First-principles data

- orthorhombic cobalt ruthenium silicide (CoRu<sub>2</sub>Si<sub>6</sub>) (space group Immm, #71): MACE-MPA-0 (machine-learned potential) G<sub>VRH</sub> 59.50 GPa, Young's modulus (Voigt–Reuss–Hill average) 160.4 GPa, Poisson's ratio (Hill) 0.348, polycrystalline longitudinal sound velocity 6.750 km/s, transverse elastic wave velocity in the polycrystal 3.261 km/s, Debye temperature Θ<sub>D</sub> from the average sound velocity 451.0 K
- monoclinic NiPS<sub>3</sub> (space group C2/m, #12), (001) plane strained biaxially by +1%: PBE+D3(BJ) distance from P to its farthest first-shell neighbor 2.173 angstrom, lattice strain perpendicular to the (001) planes -0.422 %
- monoclinic In<sub>2</sub>AlP<sub>2</sub>As (space group Cm, #8), +2% [010] uniaxial strain: PBEsol (remark: without LO-TO splitting) highest optical phonon frequency at Γ 411 1/cm
- tetragonal Cu<sub>2</sub>AsF (space group P-4m2, #115): PBEsol V/N 14.6 Å^3/atom
- orthorhombic Sb<sub>2</sub>Se<sub>3</sub> (space group Pnma, #62): LDA (remark: doubtful) electron band mass 0.49 mₑ; vs experiment: electron mass 2.2 m_e
- rock-salt AgCl (space group Fm-3m, #225), (001) plane strained biaxially by +1%: LDA static k value 11.9; vs experiment: unstrained AgCl (Fm-3m): static permittivity 12.3 (at 2 MHz)
- monoclinic ordered Ge<sub>0.375</sub>Si<sub>0.625</sub> (space group Cm, #8), (100) plane strained biaxially by +1.5%: PBEsol (remark: doubtful: the gap is so narrow that the bands may be crossed or inverted) calculated band gap E<sub>g</sub> 0.09 eV
- orthorhombic Y<sub>11</sub>Co<sub>4</sub>In<sub>9</sub> intermetallic (space group Cmmm, #65): PBE V/N 23.7 Å^3/atom
- half-Heusler IrMnSb, (111) plane strained biaxially by +2.25%: PBE V/N 19.9 Å^3/atom
- rhombohedral yttrium indium nitride (Y<sub>3</sub>InN<sub>4</sub>) (space group R-3m, #166), (0001) plane strained biaxially by -2.4%: PBE strain energy E<sub>s</sub> 19.44 meV per atom, average of the two in-plane principal stresses (tension taken as positive) -9.414 GPa
- rhombohedral AgBiNH (space group R3m, #160): vdW-DF hole conductivity effective mass (directional harmonic mean) 0.598 mₑ
- tetragonal ordered Sr<sub>0.5</sub>Ca<sub>0.5</sub>F<sub>2</sub> (space group P4/mmm, #123): PBE frequency of the lowest Γ-point optical mode (negative values denote imaginary frequencies) 132.0 1/cm, average electronic part of the relative permittivity 2.238, direction-averaged n(0) 1.496, birefringence Δn (n<sub>e</sub> − n<sub>o</sub>) 0.000
- trigonal ordered CdS<sub>0.5</sub>Se<sub>0.5</sub> (space group P3m1, #156), (11-20) plane strained biaxially by +1.5%: PBEsol V/N 26.6 Å^3/atom
- OsFeNi6 (space group C2/m), +3% biaxial strain in the (001) plane: MACE-MPA-0 (machine-learned potential) strain energy E<sub>s</sub> 21.93 meV per atom, average of the two in-plane principal stresses (tension taken as positive) 9.370 GPa
- trigonal vanadium niobium nitride (VNb<sub>2</sub>N<sub>3</sub>) (space group P-3m1, #164): PET-OMat-S (machine-learned potential) V/N 10.3 Å^3/atom
- orthorhombic ordered NbAs<sub>0.5</sub>P<sub>0.5</sub> (space group Imm2, #44): PBE V/N 17.0 Å^3/atom
- LiCoOSe (space group R3m): PBE+U (remark: doubtful) hole conductivity effective mass (directional harmonic mean) 3.714 mₑ
- trigonal HgAl<sub>2</sub>SiO<sub>6</sub> (space group P-3m1, #164): LDA calculated smallest valence-to-conduction band gap at the same k-point 0.246 eV
- orthorhombic lithium niobium oxide (LiNbO<sub>3</sub>) (space group Amm2, #38): MACE-MPA-0 (machine-learned potential) V/N 13.1 Å^3/atom; vs experiment: LiNbO3 (R3c): volume 10.63 Å³/atom (293 K, diffraction)
- W2SSeTe2 (space group P3m1, No. 156), +3% biaxial strain in the (0001) plane: r2SCAN+D3(BJ) strain energy E<sub>s</sub> 24.22 meV per atom, average of the two in-plane principal stresses (tension taken as positive) 5.625 GPa
- La4LuSc3O12 (space group P-1): HSE06 calculated smallest valence-to-conduction band gap at the same k-point 5.857 eV
- tungsten sulfide (WS<sub>2</sub>), atomically thin sheet, in-plane strain: -0.5%, biaxial: PBE electron affinity 3.82 eV
- rhombohedral Sr<sub>2</sub>Zn<sub>4</sub>TlIn intermetallic (space group R-3m, #166): PBE mean density of states in a window of roughly ±0.2 eV centred on E<sub>F</sub> 0.348 states/eV per atom
- w-BN (space group P63mc): HSE06 calculated smallest valence-to-conduction band gap at the same k-point 9.982 eV; vs experiment: BN (hexagonal (layered), P63/mmc): smallest direct gap 6.42 eV (film, 300 K, photocurrent excitation spectroscopy)